First-principles data

At the r2SCAN+rVV10 level, tetragonal SrCu2S2 [I4/mmm, No. 139] shows a total magnetic moment per atom of 0.00 μB/atom.
At the DFT (r2SCAN) level, tetragonal Zr3GeO8 [I-42m, No. 121] shows a total magnetic moment per atom of 0.00 μB/atom.
At the DFT (r2SCAN) level, rhombohedral NaLi2Zn3P3 [R3m, No. 160] shows an energy relative to competing phases of 64 meV per atom.
At the DFT (r2SCAN) level, monoclinic La2TcO5 [P21/m, No. 11] shows a heat of formation of -2.82 eV atom⁻¹.
According to G0W0 with the Bethe-Salpeter equation (from r2SCAN), rhombohedral KMgBr3 [R3m, No. 160] (remark: estimated for the indirect exciton, with the direct one at 5.59 eV) has a calculated G0W0+BSE optical gap of 5.38 eV.
According to hybrid DFT (HSE06), orthorhombic Rb2Mn3S4 [Fmmm, No. 69] has a calculated Eg of 0.86 eV.
At the DFT (r2SCAN) level, Co3Be7Si2 [I4/mmm] shows a total magnetic moment per atom of 0.00 μB/atom.
According to DFT-PBEsol, tetragonal SmGa3Al [I-4m2, No. 119] has a ΔE(f → empty bands) in the Hubbard-I limit of 6.0 eV.
At the optB86b-vdW level, trigonal AcSiI [P-3m1, No. 164] shows a heat of formation of -1.08 eV atom⁻¹.
According to r2SCAN+rVV10, B2P3 [Pm] has a heat of formation of -0.37 eV atom⁻¹.
According to DFT (r2SCAN), CsCl-type MnHg [Pm-3m, No. 221] has a largest atomic magnetic moment of 4.25 Bohr magnetons, a Js of 0.00 T, a magnitude of the spin polarisation P at the Fermi energy of 0.0 % and a FM stabilisation energy against the most favourable competing order of -56.1 meV per magnetic atom. In experiments on it, the ordered moment is 3.7 μB (powder, for Mn, neutron diffraction).
At the DFT (r2SCAN) level, monoclinic NaFe2Pd6 [C2/m, No. 12] shows a largest atomic magnetic moment of 3.44 Bohr magnetons, a Js of 0.70 T, a magnitude of the spin polarisation P at the Fermi energy of 54 % and a FM stabilisation energy against the most favourable competing order of 11.4 meV per magnetic atom.
According to hybrid DFT (HSE06), tetragonal Na2TlInTe4 [I-4, No. 82] has a volume per atom of 39.5 Å3/atom.
According to r2SCAN0, monoclinic Si2O3(SO4) [Cm, No. 8] has a volume per atom of 14.4 Å3/atom.
According to PBEsol+DMFT at 600 K with a fixed double counting, orthorhombic Fe7Pt2Ga [Cmmm, No. 65] (double counting: fixed, kelvin: 600) has a magnetic-ion share of the DMFT DOS at the gap edge where that share is smaller (0 if gapless or if a wide band sets the gap) of 0.0 % and an average long-lived magnetic moment of the Fe atoms from DMFT of 2.1 Bohr magnetons.
According to DFT (r2SCAN), L12 Pd3Sn [Pm-3m, No. 221] has a shear modulus μ of 62 GPa and an E of 165 GPa.
According to DFT (r2SCAN), rhombohedral K3Au3P2 [R-3m, No. 166] has an electronic contribution to the dielectric constant from r2SCAN of 7.90.
According to DFT-PBEsol, NaLi2Cl3 [P21/c] has a volume per atom of 22.0 Å3/atom.
At the DFT (r2SCAN) level, Ni2CuZn [Fm-3m] shows a theoretical density of 9.14 g/cc, an energy relative to competing phases of 22 meV per atom, a cohesive energy (E_coh) of 3.77 eV atom⁻¹ and an electronic DOS g(EF) of 0.23 per eV per atom.
According to DFT (r2SCAN), rhombohedral RbRuO3 [R-3, No. 148] has a theoretical density of 4.95 g/cc and a cohesive energy (E_coh) of 4.41 eV atom⁻¹.
At the r2SCAN+rVV10 level, KZnBi2 [I4/mmm] shows a theoretical density of 6.69 g/cc, an energy relative to competing phases of 59 meV per atom, a cohesive energy (E_coh) of 2.14 eV atom⁻¹ and an electronic DOS g(EF) of 0.31 per eV per atom.
According to DFT (r2SCAN), rhombohedral TlPrTe2 [R-3m, No. 166] has a volume per atom of 37.3 Å3/atom.
At the DFT (r2SCAN) level, ScSb [Pm-3m] shows a heat of formation of -0.67 eV atom⁻¹. When ScSb (Fm-3m) is measured, the formation enthalpy is -224 kJ/mol (298 K, direct synthesis calorimetry).
At the DFT-PBE level, orthorhombic Ta3OsCu2Si3 [Amm2, No. 38] shows a theoretical density of 12.01 g/cc, an energy relative to competing phases of 114 meV per atom, a cohesive energy (E_coh) of 6.30 eV atom⁻¹ and an electronic DOS g(EF) of 0.70 per eV per atom.